crystal  space group  system  method  remark  result  experiment
orthorhombic ordered Hf0.25Ti0.75O2  #65  -  HSE06  -  calculated largest gap near E_F 3.442 eV; calculated ε(lowest unoccupied) − ε(highest occupied) 3.442 eV  -
MgCdZn2O4  Amm2  Sn substituting for Cd, 1 in 4  MS2  -  calculated largest gap near E_F 1.264 eV; calculated ε(lowest unoccupied) − ε(highest occupied) 1.264 eV  -
Zr  Cmcm  under -1.5% of biaxial strain in the (10-10) plane  AM05  -  electronic DOS in a window of about ±0.4 eV centered on the Fermi energy 1.076 states/eV per atom  -
MgIn  P4/mmm  (110) surface, 18.3 Å film  PBEsol  -  avg. NN distance r_NN 3.147 Å; film thickness t from the outermost nuclear positions 16.06 Å; minimum nearest-neighbour distance 3.147 Å  -
ZnPb  Pm-3m  (110) surface, 12.9 Å film  WC  -  electronic DOS in a window of about ±0.2 eV centered on the Fermi energy 0.502 states/eV per atom  -
cubic B4As3N  #215  -  LDA  -  compression modulus 174 GPa  -
rhombohedral InAl3AsSb3  #160  Zn dopant on an In site, 1 in 4  PET-OMat-S (machine-learned potential)  -  ΔE_sub 0.00 eV  -
NbWS3Se  -  Cl dopant on a Se site in a sheet, 16.7% Cl  PBEsol  doubtful  vacuum work function 5.80 eV  -
MgO  F-43m  (110) surface, 11.2 Å film  LDA  -  surface energy per unit area 1.60 J m⁻²  MgO (Fm-3m): mean surface energy 1.2 J/m² (298 K)
YScInN3  P3m1  (11-20) surface, 10.1 Å film  PBEsol  -  calculated band gap 0.97 eV  -
rutile-type silica  -  -  LAK  doubtful: it includes the strain energy of another functional's geometry  ΔE_f -2.84 eV per atom  formation enthalpy -874.4 kJ/mol (stishovite, 298 K)
orthorhombic Zr2SnGeO8  #71  -  SevenNet-l3i5 (machine-learned potential)  -  Debye temperature from elastic wave velocities 563.9 K  -
trigonal intermetallic PtNi2CuAl6(11-20) surface  #156  8.2 Å film  r2SCAN  -  electronic DOS in a window of about ±0.2 eV centered on the Fermi energy 0.364 states/eV per atom  -
Ga3Te2Se  C2/m  -  HSE06@PBE  -  calculated minimum direct band gap 1.252 eV  Ga3Te2Se (alloy, C2/m): band gap 1.78 eV (nanostructure, room-temperature photoluminescence)
tetragonal intermetallic Zr2Ag(001) surface  #139  11.9 Å film  PBEsol  -  vacuum work function 3.85 eV  -
monoclinic Al6P2As3Sb(010) surface  #8  12.1 Å film  r2SCAN  -  surface energy per unit area 0.78 J m⁻²  -